{"compound": "MgZr2ScN", "space_group": "P4/mmm, No. 123", "system": "+0.8% biaxial strain in the (001) plane", "method": "DFT (r2SCAN)", "V/N [Å3/atom]": 18.5}
{"compound": "calcium fluoride", "space_group": "Pnma, No. 62", "experimental value": "CaF2 (Fm-3m): volume = 13.58 Å³/atom (diffraction)", "method": "DFT-PBEsol", "V/N [Å3/atom]": 12.2}
{"compound": "CuInSiSe4", "space_group": "I-4", "method": "PET-MAD-S 1.6 (machine-learned potential)", "V/N [Å3/atom]": 25.2}
{"compound": "ordered CaZnSe0.5Te1.5", "space_group": "Cm, No. 8", "method": "DFT (r2SCAN)", "V/N [Å3/atom]": 29.9}
{"compound": "ordered CaAuP0.5As0.5", "space_group": "P3m1, No. 156", "system": "at 4 GPa", "method": "hybrid DFT (HSE06)", "V/N [Å3/atom]": 20.5}
{"compound": "Ni2RuW", "space_group": "I4/mmm, No. 139", "method": "DFT (LDA)", "V/N [Å3/atom]": 12.1}
{"compound": "triiron silicide", "space_group": "Fm-3m, No. 225", "system": "-2.4% uniaxial strain along [001]", "experimental value": "unstrained Fe3Si (Fm-3m): volume = 11.24 Å³/atom (diffraction)", "method": "DFT (r2SCAN)", "V/N [Å3/atom]": 11.1}
{"compound": "V2Sn3S7Se3", "space_group": "P3m1", "method": "r2SCAN+D3(BJ)", "V/N [Å3/atom]": 22.0}
{"compound": "Co2EuP2", "space_group": "I4/mmm, No. 139", "method": "DFT (r2SCAN)", "remark": "doubtful: it relaxed to a cell whose proportions differ from the given one's by over 8%", "V/N [Å3/atom]": 15.4}
{"compound": "YCo2Ge2", "space_group": "I4/mmm", "method": "BEEF-vdW", "V/N [Å3/atom]": 15.9}
{"compound": "Sc6CoNi3Zn2", "space_group": "I4mm", "system": "+0.8% biaxial strain in the (001) plane", "method": "DFT (r2SCAN)", "V/N [Å3/atom]": 16.5}
{"compound": "PdTa", "space_group": "Pmma, No. 51", "method": "hybrid DFT (HSE06)", "V/N [Å3/atom]": 16.1}
{"compound": "wurtzite CdS", "space_group": "P63mc", "system": "-0.5% uniaxial strain along [1-100]", "experimental value": "unstrained CdS (P63mc): volume = 25.12 Å³/atom (diffraction)", "method": "DFT (r2SCAN)", "V/N [Å3/atom]": 25.4}
{"compound": "MnTiTe4", "space_group": "P-3m1, No. 164", "method": "DFT (LDA)", "V/N [Å3/atom]": 24.8}
{"compound": "HgZn3S4", "space_group": "Cm", "method": "DFT (r2SCAN)", "V/N [Å3/atom]": 21.1}
{"compound": "MgHf3C", "space_group": "Pm-3m", "method": "PET-MAD-S 1.6 (machine-learned potential)", "V/N [Å3/atom]": 18.5}
{"compound": "orthorhombic tridymite (SiO2)", "space_group": "C2221", "system": "+0.8% uniaxial strain along [100]", "experimental value": "unstrained SiO2 (C2221): volume = 15.08 Å³/atom (diffraction)", "method": "non-SCC DFTB (tight binding)", "V/N [Å3/atom]": 14.1}
{"compound": "ScZr3", "space_group": "P-6m2", "method": "PET-OMat-S (machine-learned potential)", "V/N [Å3/atom]": 23.6}
{"compound": "Al2In2N3As", "space_group": "Pm, No. 6", "system": "-2% biaxial strain in the (001) plane", "method": "DFT (r2SCAN)", "V/N [Å3/atom]": 15.0}
{"compound": "YCuMnGe2", "space_group": "I-4m2", "system": "-1.5% uniaxial strain along [110]", "method": "HISS", "V/N [Å3/atom]": 17.8}
{"compound": "W2V3", "space_group": "Fmmm, No. 69", "method": "DFT-PBEsol", "V/N [Å3/atom]": 13.9}
{"compound": "ZrSnBr6", "space_group": "R-3, No. 148", "method": "DFT (r2SCAN)", "V/N [Å3/atom]": 32.8}
{"compound": "Cu2RhMg", "space_group": "P4/mmm, No. 123", "method": "rMS-RPBEl", "V/N [Å3/atom]": 13.4}
{"compound": "KAsTe2", "space_group": "R3m", "method": "PET-OMAD-S (machine-learned potential)", "V/N [Å3/atom]": 31.6}
{"compound": "Au5Al", "space_group": "P4/mmm", "method": "DFT (LDA)", "V/N [Å3/atom]": 16.3}
{"compound": "Z-phase CrTaN", "method": "r2SCAN+rVV10", "V/N [Å3/atom]": 11.0}
{"compound": "MoSi2-type AlCr2", "method": "mBEEF", "V/N [Å3/atom]": 12.1}
{"compound": "ZnBa2AsSb", "space_group": "P2_1/m, No. 11", "method": "DFT (LDA)", "V/N [Å3/atom]": 32.5}
{"compound": "FeIr7", "space_group": "Fm-3m", "method": "HISS", "remark": "not the ground state", "V/N [Å3/atom]": 13.8}
{"compound": "In2AlGaNAs3", "space_group": "Pmm2, No. 25", "method": "hybrid DFT (HSE06)", "V/N [Å3/atom]": 22.0}
{"compound": "NiMn2Cr", "space_group": "Fm-3m, No. 225", "method": "DFT (LDA)", "remark": "doubtful", "V/N [Å3/atom]": 10.6}
{"compound": "Mg3RhAl3Si2", "space_group": "P-62m", "method": "PET-OMat-S (machine-learned potential)", "V/N [Å3/atom]": 17.2}